First-principles data

[WC] Ga2InAsSb2 (space group No. 119): density of states within about 0.2 eV of the Fermi energy = 0.381 states/eV per atom
[DFT-PBE] molybdenum (Mo) (space group No. 229), at 6 GPa: density of states within about 0.2 eV of the Fermi energy = 0.617 states/eV per atom, mean Fermi velocity ⟨vF⟩ = 8.020 10⁵ m/s
[PBE+D3(BJ)] LiMgSb (space group No. 129): density of states within about 0.2 eV of the Fermi energy = 0.175 states/eV per atom
[DFT-PBEsol] Co2NiCu2 (space group No. 160), -0.5% equibiaxial strain in (0001): density of states within about 0.2 eV of the Fermi energy = 0.756 states/eV per atom, DOS spin polarization near EF = -54.00 %, maximum site-projected spin moment = 1.600 Bohr magnetons, ΔE vs. the undeformed cell = 0.784 meV/atom, mean biaxial stress (tension positive) = -2.306 GPa
[LAK] Si5C3Ge2 (space group No. 160), at 2.5 GPa: density of states within about 0.2 eV of the Fermi energy = 0.186 states/eV per atom
[DFT (r2SCAN)] Hf3S2Se2Te2, nanosheet, +0.5% in-plane biaxial strain (remark: doubtful): density of states within about 0.2 eV of the Fermi energy = 0.087 states/eV per atom
[DFT-PBE] TiMoN2 (space group No. 187), using the ZrMoN2 cell parameters: density of states within about 0.2 eV of the Fermi energy = 0.518 states/eV per atom, mean Fermi velocity ⟨vF⟩ = 3.493 10⁵ m/s
[DFT (LDA)] ordered Ta0.5Nb0.5N (space group No. 156): density of states within about 0.2 eV of the Fermi energy = 0.251 states/eV per atom, mean Fermi velocity ⟨vF⟩ = 3.249 10⁵ m/s
[DFT-PBEsol] CoNi3Al4 (space group No. 123), at 3 GPa: density of states within about 0.2 eV of the Fermi energy = 0.465 states/eV per atom
[DFT-PBE] Sn2CGe (space group Pmm2): density of states within about 0.2 eV of the Fermi energy = 0.452 states/eV per atom, mean Fermi velocity ⟨vF⟩ = 6.082 10⁵ m/s
[r²SCAN+D3(BJ)-ATM] LiGa3 (space group Pm-3m): density of states within about 0.2 eV of the Fermi energy = 0.294 states/eV per atom
[DFT-PBE] Ni2SeO (space group No. 123), at 7.5 GPa: density of states within about 0.2 eV of the Fermi energy = 0.811 states/eV per atom, mean Fermi velocity ⟨vF⟩ = 4.472 10⁵ m/s, DOS spin polarization near EF = -15.33 %, maximum site-projected spin moment = 0.804 Bohr magnetons
[WC] Au4MgGe (space group No. 187): density of states within about 0.2 eV of the Fermi energy = 0.357 states/eV per atom
[MS2] Ti3AlB (space group Pm-3m), -2.4% uniaxial strain along [110]: density of states within about 0.2 eV of the Fermi energy = 0.565 states/eV per atom
[rSCAN] Fe3Co2Pt (space group Cmmm): density of states within about 0.2 eV of the Fermi energy = 0.691 states/eV per atom, DOS spin polarization near EF = -59.04 %, maximum site-projected spin moment = 3.113 Bohr magnetons
[DFT (LDA)] Ni2PAsSe6 (space group Cm), -3.6% biaxial strain in the (001) plane, other dimensions held: density of states within about 0.2 eV of the Fermi energy = 0.614 states/eV per atom, ΔE vs. the undeformed cell = 29.68 meV/atom, mean biaxial stress (tension positive) = -7.294 GPa
[DFT-PBE] TaSnS3Se, nanosheet, +1% in-plane biaxial strain: density of states within about 0.2 eV of the Fermi energy = 0.361 states/eV per atom
[DFT-PBE] MoAg (space group Cmmm), -2.4% biaxial strain in the (100) plane, other dimensions held: density of states within about 0.2 eV of the Fermi energy = 0.657 states/eV per atom, mean Fermi velocity ⟨vF⟩ = 5.897 10⁵ m/s, ΔE vs. the undeformed cell = 22.33 meV/atom, mean biaxial stress (tension positive) = -9.232 GPa
[DFT-PBEsol] γ-TiCu, at 15 GPa: density of states within about 0.2 eV of the Fermi energy = 0.549 states/eV per atom, mean Fermi velocity ⟨vF⟩ = 4.162 10⁵ m/s, temperature of fusion (T_fus) = 1407 K; vs measured: TiCu (P4/nmm) at ambient pressure: melting point 1244 K (differential scanning calorimetry)
[optB86b-vdW] Hf2SSe2Te (space group P3m1), at 1 GPa: density of states within about 0.2 eV of the Fermi energy = 0.205 states/eV per atom
[DFT (LDA)] Nb3Si (space group Pm-3m): density of states within about 0.2 eV of the Fermi energy = 1.003 states/eV per atom, mean Fermi velocity ⟨vF⟩ = 3.451 10⁵ m/s
[DFT-PBE] PtGe2 (space group Pnnm), +1.5% shear strain between [010] and [100]: density of states within about 0.2 eV of the Fermi energy = 0.370 states/eV per atom, ΔE vs. the undeformed cell = 1.011 meV/atom, shear stress = 1.162 GPa
[DFT (LDA)] vanadium pentasulfide (V2S5) (space group No. 65), at 1.5 GPa: density of states within about 0.2 eV of the Fermi energy = 0.727 states/eV per atom, maximum site-projected spin moment = 0.002 Bohr magnetons
[DFT-PBE] TaNb2Ru3 (space group No. 123), -3.6% equibiaxial strain in (100): density of states within about 0.2 eV of the Fermi energy = 1.175 states/eV per atom, ΔE vs. the undeformed cell = 36.41 meV/atom, mean biaxial stress (tension positive) = -7.130 GPa